{"compound": "LaCdSb2", "space_group": "P4/nmm", "method": "r²SCAN", "heat of formation [eV per atom]": -0.76}
{"compound": "LiSc2BCl2", "space_group": "P-3m1", "method": "HSE06", "computed band gap Eg [eV]": 0.57}
{"compound": "OsPTe", "space_group": "P21/c", "method": "r²SCAN", "heat of formation [eV per atom]": -0.34}
{"compound": "RuB", "space_group": "P63/mmc", "system": "(10-10) surface", "method": "r²SCAN", "WF [eV]": 5.12}
{"compound": "FeMoO4", "space_group": "I41/a", "method": "r²SCAN", "computed lowest direct bandgap [eV]": 0.31}
{"compound": "Tl2Cu2HfTe4", "space_group": "P42/mcm", "method": "r2SCAN+rVV10", "density ρ [g/cm^3]": 7.77, "energy relative to the most stable decomposition products [meV atom⁻¹]": 36, "cohesive energy (E_coh) [eV per atom]": 3.75}
{"compound": "CuCo2O3", "space_group": "P3m1", "method": "HSE06", "net magnetization [μB per atom]": 0.00}
{"compound": "α-tellurium dioxide", "method": "r2SCAN+D4", "V/N [Å³ per atom]": 14.7, "observed": "volume 14.66 Å³/atom (diffraction)"}
{"compound": "KEuTi2O6", "space_group": "Cm", "method": "PBEsol with Hubbard-I f levels", "DFT+Hubbard-I bandgap, when zero or bounded by a 4f state [eV]": 2.4}
{"compound": "Na5InS4", "space_group": "P21/m", "method": "r2SCAN+rVV10", "net magnetization [μB per atom]": 0.00}
{"compound": "CdSnSeCl2", "space_group": "Cmcm", "method": "G0W0 with the Bethe-Salpeter equation (from r2SCAN)", "computed optical energy gap from BSE on top of G0W0 [eV]": 3.38, "lowest direct exciton energy (G0W0+BSE) [eV]": 3.42, "computed exciton binding energy included in the optical gap [eV]": 0.23}
{"compound": "KCr3As3", "space_group": "P21/m", "system": "no spin", "method": "r2SCAN+rVV10", "density ρ [g/cm^3]": 4.87, "cohesive energy (E_coh) [eV per atom]": 3.21, "Fermi-level density of states [per eV per atom]": 0.289}
{"compound": "EuAlBO4", "space_group": "I-4", "method": "r²SCAN", "density ρ [g/cm^3]": 4.98, "energy relative to the most stable decomposition products [meV atom⁻¹]": 167, "cohesive energy (E_coh) [eV per atom]": 6.27}
{"compound": "RbSbS2", "space_group": "R-3m", "method": "HSE06", "computed lowest direct bandgap [eV]": 1.98}
{"compound": "Co4AlSi3", "space_group": "R3", "method": "PBE", "net magnetization [μB per atom]": 0.12}
{"compound": "Ba2Cr2Se3S", "space_group": "Pm", "method": "PBE", "net magnetization [μB per atom]": 0.00}
{"compound": "Sc2IrO6", "space_group": "P42/mnm", "method": "r²SCAN", "energy relative to the most stable decomposition products [meV atom⁻¹]": 47}
{"compound": "PbAl2GeO6", "space_group": "R-3", "method": "r2SCAN+rVV10", "G-modulus [GPa]": 45.8, "tensile modulus [GPa]": 111}
{"compound": "Hf2SbO6", "space_group": "P-1", "method": "r²SCAN", "computed band gap Eg [eV]": 2.19}
{"compound": "NaLuSiO4", "space_group": "Pnma", "method": "HSE06", "computed lowest direct bandgap [eV]": 6.14, "density ρ [g/cm^3]": 5.40, "energy relative to the most stable decomposition products [meV atom⁻¹]": -28}
{"compound": "Mg3MnNi2", "space_group": "Fd-3m", "method": "r²SCAN", "V/N [Å³ per atom]": 15.7}
{"compound": "GdNi", "space_group": "Pm-3m", "method": "r²SCAN", "heat of formation [eV per atom]": -0.24, "observed": "GdNi (Cmcm): formation enthalpy -60 kJ/mol (by direct synthesis calorimetry)"}
{"compound": "CrS2 (chromium disulfide)", "space_group": "P2/c", "method": "PBE", "heat of formation [eV per atom]": -0.57}
{"compound": "LiAg2PS4", "space_group": "I222", "method": "r2SCAN+rVV10", "heat of formation [eV per atom]": -0.51}
{"compound": "Sm2CrN3", "space_group": "Immm", "system": "no spin", "method": "PBE", "G-modulus [GPa]": 103, "tensile modulus [GPa]": 257}
{"compound": "Bi(BF4)F2", "space_group": "P4/nmm", "method": "r²SCAN", "heat of formation [eV per atom]": -2.80}
{"compound": "InIr2Te4", "space_group": "C2/m", "method": "r2SCAN+rVV10", "computed band gap Eg [eV]": 0.00}
{"compound": "KNi2Ge2", "space_group": "I4/mmm", "method": "r²SCAN", "heat of formation [eV per atom]": -0.17}
{"compound": "RbYF4", "space_group": "P21/c", "method": "r²SCAN", "V/N [Å³ per atom]": 15.9}
{"compound": "TiNiGa", "space_group": "P-62m", "method": "r²SCAN", "compression modulus [GPa]": 158}
{"compound": "VBrOF6", "space_group": "P-1", "method": "r2SCAN+D4", "net magnetization [μB per atom]": 0.00}
{"compound": "Fe2OCl4", "space_group": "C2/m", "method": "r2SCAN+U+rVV10", "density ρ [g/cm^3]": 2.29, "energy relative to the most stable decomposition products [meV atom⁻¹]": 113}